First-principles data

r²SCAN+D3(BJ) gives hexagonal AlNbSe2Te2 (P-6m2, hexagonal) a volume of 24 Å³/atom.
GGA-PBE gives cubic BaSrTi<sub>2</sub>O<sub>6</sub> (BST50) (Fm-3m) a volume of 13 Å³/atom.
SevenNet-l3i5 (machine-learned potential) predicts that orthorhombic In<sub>2</sub>Ga<sub>2</sub>SeTe<sub>3</sub> (Fmm2) (+1.5% [010] uniaxial strain) has a volume of 31 Å³/atom.
GGA-PBE predicts that α-Sn (Fd-3m) has a volume of 37 Å³/atom. As measured, Sn (Fd-3m) has a volume of 34.19 Å³/atom (diffraction).
DFT-LDA gives trigonal Ge<sub>2</sub>V<sub>2</sub>Te<sub>5</sub> (P-3m1) a volume of 25 Å³/atom.
PET-OMAD-S+D3(BJ) (machine-learned potential) gives monoclinic WMo<sub>3</sub>S<sub>6</sub>Se<sub>2</sub> (Cm) (+4.5% (100) biaxial strain) a volume of 18 Å³/atom.
DFT-LDA gives rhombohedral Pb<sub>2</sub>SSe (R-3m) (at 0.5 gigapascals) a volume of 26 Å³/atom.
PET-OMat-S (machine-learned potential) gives monoclinic Zn<sub>2</sub>SnGeN<sub>4</sub> (Pc) a volume of 13 Å³/atom.
PET-MAD-S 1.6 (machine-learned potential) predicts that tetragonal Cs<sub>2</sub>AuAsI<sub>6</sub> (P4/mmm) (P4/mmm-ordered, unlike-pair fraction 33%) has a volume of 40 Å³/atom.
GGA-PBEsol gives trigonal InGaN<sub>2</sub> (P3m1) (+1.5% [1-100] uniaxial strain) a volume of 13 Å³/atom.
LAK gives rhombohedral HgRuP<sub>2</sub> (R3m) (at 6 gigapascals) a volume of 21 Å³/atom.
r²SCAN gives tetragonal YPt<sub>2</sub>CdP (P4/nmm) a volume of 19 Å³/atom.
MACE-MPA-0 (machine-learned potential) gives triclinic La<sub>2</sub>FeCoO<sub>6</sub> (P-1) a volume of 12 Å³/atom.
GGA-PBE predicts that Zn6GaBi (R-3m) has a volume of 19 Å³/atom.
GGA-PBE gives orthorhombic Ga<sub>4</sub>NAs<sub>3</sub> (Cmmm) (at 4 gigapascals) a volume of 16 Å³/atom.
GGA-PBE gives rhombohedral ZrVC<sub>2</sub> (R-3m) (-3.6% [11-20] uniaxial strain) a volume of 11 Å³/atom.
optB86b-vdW gives trigonal TaNbC (P-3m1) (-1.5% (11-20) biaxial strain) a volume of 14 Å³/atom.
PET-OMat-S (machine-learned potential) gives tetragonal HfZrSi<sub>2</sub>O<sub>8</sub> (I-4m2) (-1% (110) biaxial strain) a volume of 11 Å³/atom.
GGA-PBE predicts that La2PtAlSn2 (Imm2) (+2.4% biaxial strain in the (001) plane) has a volume of 28 Å³/atom.
r²SCAN predicts that monoclinic Ru<sub>2</sub>NbVN<sub>4</sub> (Cm) (+2.4% (001) biaxial strain) has a volume of 10 Å³/atom.
MACE-MPA-0+D3(BJ) (machine-learned potential) gives alumotantite (aluminium tantalate) a volume of 10 Å³/atom. Measurements on AlTaO4 (Pbcn) find a volume of 10.06 Å³/atom (diffraction).
rigid-ion Morse (force field) predicts that tetragonal SiO<sub>2</sub> (silicon dioxide) (I4/mmm) (at 6 gigapascals) has a volume of 17 Å³/atom. As measured, SiO2 (P3221) at ambient pressure has a volume of 12.55 Å³/atom (diffraction).
MACE-MPA-0 (machine-learned potential) predicts that Al2AsSb (Pmn21) (-3% uniaxial strain along [010]) has a volume of 26 Å³/atom.
rigid-ion Morse (force field) predicts that tetragonal Sn<sub>2</sub>GeSiO<sub>8</sub> (I-4) (+0.8% (110) biaxial strain) has a volume of 11 Å³/atom.